- GaIn2PSb2 (space group P3m1): PBE Hill shear modulus 24.40 GPa, VRH-averaged elastic modulus E 61.98 GPa, C11 79.89 GPa, C12 29.03 GPa, C13 23.90 GPa, C33 90.64 GPa
- ordered GaSe0.875S0.125 (space group P3m1): SevenNet-0+D3(BJ) (machine-learned potential) Hill shear modulus 14.54 GPa, VRH-averaged elastic modulus E 36.77 GPa, C11 73.20 GPa, C12 26.04 GPa, C13 7.14 GPa, C33 32.94 GPa
- Rh2PdO4 (space group Fd-3m): MACE-MPA-0 (machine-learned potential) Hill shear modulus 14.10 GPa, VRH-averaged elastic modulus E 41.12 GPa, C11 174.5 GPa, C12 160.9 GPa, C44 22.92 GPa, Poisson's ratio (Voigt–Reuss–Hill average) 0.459
- zinc-blende ZnO: LDA Hill shear modulus 42.36 GPa, VRH-averaged elastic modulus E 117.0 GPa, C11 190.2 GPa, C12 149.3 GPa, C44 68.60 GPa; vs lab value: ZnO (P63mc): Young's modulus 123.5 GPa (polycrystal, 298 K); ZnO (hexagonal, P63mc): shear modulus 45 GPa (polycrystal, 293 K)
- HgCd2S2Se (space group Imm2): PBEsol Hill shear modulus 16.27 GPa, VRH-averaged elastic modulus E 44.64 GPa
- TiWN (space group Pmn2_1): PET-OMat-S (machine-learned potential) Hill shear modulus 126.8 GPa, VRH-averaged elastic modulus E 326.9 GPa, Poisson's ratio (Voigt–Reuss–Hill average) 0.290, polycrystalline longitudinal sound velocity 6.194 km/s, vt (polycrystal) 3.370 km/s, Debye characteristic temperature from elastic data 486.4 K
- Li4Rh2ZnPb (space group R3m): MACE-MPA-0 (machine-learned potential) Hill shear modulus 23.70 GPa, VRH-averaged elastic modulus E 63.51 GPa, C11 115.1 GPa, C12 45.53 GPa, C13 35.51 GPa, C33 131.3 GPa
- ZnCaO2 (space group P-6m2): MACE-MPA-0 (machine-learned potential) Hill shear modulus 34.12 GPa, VRH-averaged elastic modulus E 91.88 GPa, C11 136.5 GPa, C12 103.2 GPa, C13 62.44 GPa, C33 168.3 GPa
- Cu2InGaO4 (space group P-3m1): MACE-MPA-0 (machine-learned potential) Hill shear modulus 43.81 GPa, VRH-averaged elastic modulus E 118.1 GPa, C11 176.9 GPa, C12 83.62 GPa, C13 87.24 GPa, C33 336.9 GPa
- ordered Mg0.5Zn0.5GeO3 (space group R3): MACE-MPA-0 (machine-learned potential) Hill shear modulus 72.70 GPa, VRH-averaged elastic modulus E 189.2 GPa, C11 324.0 GPa, C12 133.6 GPa, C13 74.48 GPa, C33 246.3 GPa
- Cd2PCl (space group P3m1): PET-OMat-S (machine-learned potential) Hill shear modulus 10.04 GPa, VRH-averaged elastic modulus E 26.53 GPa, C11 63.57 GPa, C12 36.22 GPa, C13 9.19 GPa, C33 24.49 GPa
- BiCd4YO4 (space group P4/mmm): PET-OMat-S (machine-learned potential) Hill shear modulus 23.15 GPa, VRH-averaged elastic modulus E 62.25 GPa, C11 105.6 GPa, C12 77.68 GPa, C13 44.98 GPa, C33 77.08 GPa
- fcc copper: PBEsol (remark: doubtful) Hill shear modulus 61.63 GPa, VRH-averaged elastic modulus E 165.5 GPa, C11 217.2 GPa, C12 154.2 GPa, C44 96.43 GPa, Poisson's ratio (Voigt–Reuss–Hill average) 0.343; vs lab value: shear modulus 44 GPa (approximate value), Young's modulus 124 GPa (wire), C11 168.4 GPa (single crystal, 300 K), C12 122.5 GPa (fcc, single crystal, listed beside 0 K calculations), C44 75.4 GPa (cubic, single crystal, 298 K), Poisson's ratio 0.35 (annealed)
- Cd2ZnS2Se (space group P3m1): PBE Hill shear modulus 19.19 GPa, VRH-averaged elastic modulus E 51.39 GPa, C11 80.34 GPa, C12 37.98 GPa, C13 36.26 GPa
- WV3Si8 (space group Immm): MACE-MPA-0 (machine-learned potential) Hill shear modulus 132.0 GPa, VRH-averaged elastic modulus E 327.3 GPa
- magnesium tin nitride (MgSnN2) (space group R-3m): WC Hill shear modulus 122.0 GPa, VRH-averaged elastic modulus E 291.2 GPa, C11 374.2 GPa, C12 83.91 GPa, C13 48.60 GPa
- ordered In0.75Ga0.25Se0.75S0.25 (space group P3m1): PET-OMAD-S+D3(BJ) (machine-learned potential) Hill shear modulus 17.62 GPa, VRH-averaged elastic modulus E 45.51 GPa, C11 75.91 GPa, C12 27.61 GPa, C13 17.44 GPa, C33 56.24 GPa
- PtHf3S8 (space group R-3m): PET-MAD-S 1.6 (machine-learned potential) Hill shear modulus 27.23 GPa, VRH-averaged elastic modulus E 68.32 GPa, C11 90.15 GPa, C12 26.13 GPa, C13 21.48 GPa, C33 99.28 GPa
- perovskite caesium cadmium fluoride: PET-OMat-S (machine-learned potential) Hill shear modulus 23.79 GPa, VRH-averaged elastic modulus E 62.11 GPa, C11 92.51 GPa, C12 33.53 GPa, C44 20.60 GPa, Poisson's ratio (Voigt–Reuss–Hill average) 0.305; vs lab value: shear modulus 28.04 GPa (perovskite (cubic), 298 K, Hill average from single-crystal constants, ultrasonic pulse), C11 107.8 GPa (elastic wave velocities), C12 40.5 GPa (elastic wave velocities), C44 25 GPa (elastic wave velocities), Poisson's ratio 0.307 (perovskite (cubic), 298 K, Hill average from single-crystal constants, ultrasonic pulse)
- In3ScO6 (space group R3): LDA Hill shear modulus 69.90 GPa, VRH-averaged elastic modulus E 186.3 GPa, C11 308.5 GPa, C12 166.5 GPa, C13 129.3 GPa
- TiZrBiLiO6 (space group Cm): MACE-MPA-0 (machine-learned potential) Hill shear modulus 23.34 GPa, VRH-averaged elastic modulus E 60.55 GPa, Poisson's ratio (Voigt–Reuss–Hill average) 0.297, polycrystalline longitudinal sound velocity 4.082 km/s, vt (polycrystal) 2.194 km/s, Debye characteristic temperature from elastic data 292.9 K
- MnFeNi6 (space group Pmm2): MACE-MPA-0 (machine-learned potential) Hill shear modulus 83.42 GPa, VRH-averaged elastic modulus E 217.6 GPa, Poisson's ratio (Voigt–Reuss–Hill average) 0.304, polycrystalline longitudinal sound velocity 5.891 km/s, vt (polycrystal) 3.126 km/s, Debye characteristic temperature from elastic data 464.1 K
- TaWC (space group P3m1): PET-OMAD-S (machine-learned potential) Hill shear modulus 120.0 GPa, VRH-averaged elastic modulus E 314.1 GPa, C11 448.3 GPa, C12 161.0 GPa, C13 195.4 GPa, C33 474.7 GPa
- Zn4Mg3S2Se5 (space group R3m): PET-OMAD-S (machine-learned potential) Hill shear modulus 21.12 GPa, VRH-averaged elastic modulus E 56.44 GPa, C11 92.55 GPa, C12 42.02 GPa, C13 35.81 GPa, C33 104.0 GPa
- Pb2CGe (space group P3m1): MACE-MPA-0 (machine-learned potential) Hill shear modulus 17.91 GPa, VRH-averaged elastic modulus E 47.96 GPa, C11 70.57 GPa, C12 36.27 GPa, C13 38.41 GPa, C33 80.10 GPa
- R8 elemental silicon: EDIP (force field) (remark: doubtful: it relaxed to a cell whose proportions differ from the given one's by over 8%) Hill shear modulus 12.37 GPa, VRH-averaged elastic modulus E 35.65 GPa, relative total energy (Ia-3 phase taken as zero) 47.88 meV atom⁻¹, Poisson's ratio (Voigt–Reuss–Hill average) 0.441, Vickers hardness (empirical model) 1.867 GPa, polycrystalline longitudinal sound velocity 6.840 km/s; vs lab value: Si (Fd-3m): shear modulus 66.5 GPa, Young's modulus 169 GPa (single crystal, bulk crystal), Poisson's ratio 0.279, longitudinal speed of sound 9.1 km/s; Si (cubic, Fd-3m): Knoop hardness 1150 kgf/mm² (298 K)
- zirconium mononitride (ZrN) (space group P6_3/mmc), on the lattice of TaN: PET-OMAD-S (machine-learned potential) Hill shear modulus 156.8 GPa, VRH-averaged elastic modulus E 413.9 GPa, C11 566.2 GPa, C12 262.0 GPa, C13 273.4 GPa, C33 703.7 GPa; vs lab value: unstrained ZrN (Fm-3m): Young's modulus 340 GPa (sound velocity); unstrained ZrN (cubic rocksalt, Fm-3m): shear modulus 157 GPa
- ordered Hf0.5Zr0.5O2 (space group P2_1/c): SevenNet-l3i5+D3(BJ) (machine-learned potential) Hill shear modulus 89.92 GPa, VRH-averaged elastic modulus E 236.1 GPa, relative total energy (Pmmn phase taken as zero) 16.91 meV atom⁻¹, Poisson's ratio (Voigt–Reuss–Hill average) 0.313, polycrystalline longitudinal sound velocity 6.780 km/s, vt (polycrystal) 3.537 km/s
- Nb3TiSe8 (space group C2/m): SevenNet-l3i5 (machine-learned potential) Hill shear modulus 38.73 GPa, VRH-averaged elastic modulus E 96.94 GPa
- Al2RhRu (space group P4/mmm): MACE-MPA-0 (machine-learned potential) Hill shear modulus 134.1 GPa, VRH-averaged elastic modulus E 329.9 GPa, C11 380.5 GPa, C12 124.6 GPa, C13 113.1 GPa, C33 372.7 GPa
- Ga3P2As (space group Imm2): PBEsol Hill shear modulus 49.68 GPa, VRH-averaged elastic modulus E 123.3 GPa, Poisson's ratio (Voigt–Reuss–Hill average) 0.241, Vickers hardness (empirical model) 7.502 GPa, polycrystalline longitudinal sound velocity 5.641 km/s
- InGe (space group F-43m), at 4 GPa: MACE-MPA-0 (machine-learned potential) Hill shear modulus 6.78 GPa, VRH-averaged elastic modulus E 19.52 GPa, C11 55.19 GPa, C12 52.55 GPa, C44 16.81 GPa